{"compound": "MgCu2-type ScAl₂", "system": "Hf_Sc, 1 of 8 replaced", "method": "PBEsol", "density of states within about 0.4 eV of the Fermi level [states/eV per atom]": 0.509}
{"compound": "CaHgGeSb₂", "space_group": "#187", "system": "Na_Ca, 1 of 6 replaced", "method": "r²SCAN", "density of states within about 0.4 eV of the Fermi level [states/eV per atom]": 0.463}
{"compound": "C15 CaPd₂", "method": "PBEsol", "density of states within about 0.4 eV of the Fermi level [states/eV per atom]": 0.508}
{"compound": "AlB2-type MnB₂", "observed": "ordered moment = 2.6 μB (powder, for Mn, neutron diffraction)", "method": "vdW-DF-cx", "density of states within about 0.4 eV of the Fermi level [states/eV per atom]": 0.273, "largest spin moment on one atom [μB]": 2.146}
{"compound": "TaSnS₂Se₂", "space_group": "#6", "method": "LDA", "density of states within about 0.4 eV of the Fermi level [states/eV per atom]": 0.321}
{"compound": "Li₅Sn₂", "space_group": "#166", "system": "neutral V_Li (next to 5 Li and 3 Sn), 28 atoms per supercell", "method": "r²SCAN+rVV10", "density of states within about 0.4 eV of the Fermi level [states/eV per atom]": 0.177}
{"compound": "NbWMo₂S₈", "space_group": "#187", "method": "PBE+D3(BJ)", "density of states within about 0.4 eV of the Fermi level [states/eV per atom]": 0.187, "shear modulus (Hill average) [GPa]": 40.97, "Young's modulus (Hill average) [GPa]": 100.6, "elastic constant C11 [GPa]": 221.7, "elastic constant C12 [GPa]": 58.45, "elastic constant C13 [GPa]": 9.92}
{"compound": "ZrTi₂N₃", "space_group": "#139", "system": "Pb_Ti, 1 of 10 replaced", "method": "r²SCAN", "density of states within about 0.4 eV of the Fermi level [states/eV per atom]": 0.364}
{"compound": "PtTe2", "space_group": "P-3m1", "system": "neutral Te vacancy, 27-atom cell", "method": "PBEsol", "remark": "doubtful", "density of states within about 0.4 eV of the Fermi level [states/eV per atom]": 0.420}
{"compound": "211 MAX phase Nb₂AlC", "system": "neutral V_Al, 32 atoms per supercell", "method": "PBE", "density of states within about 0.4 eV of the Fermi level [states/eV per atom]": 0.471}
{"compound": "NbV₂SnO₈", "space_group": "#71", "method": "r²SCAN", "density of states within about 0.4 eV of the Fermi level [states/eV per atom]": 0.311, "spin polarisation near the Fermi level [%]": 98.79, "largest spin moment on one atom [μB]": 1.451}
{"compound": "La₅Sn₃I", "space_group": "#193", "method": "LDA", "density of states within about 0.4 eV of the Fermi level [states/eV per atom]": 0.888}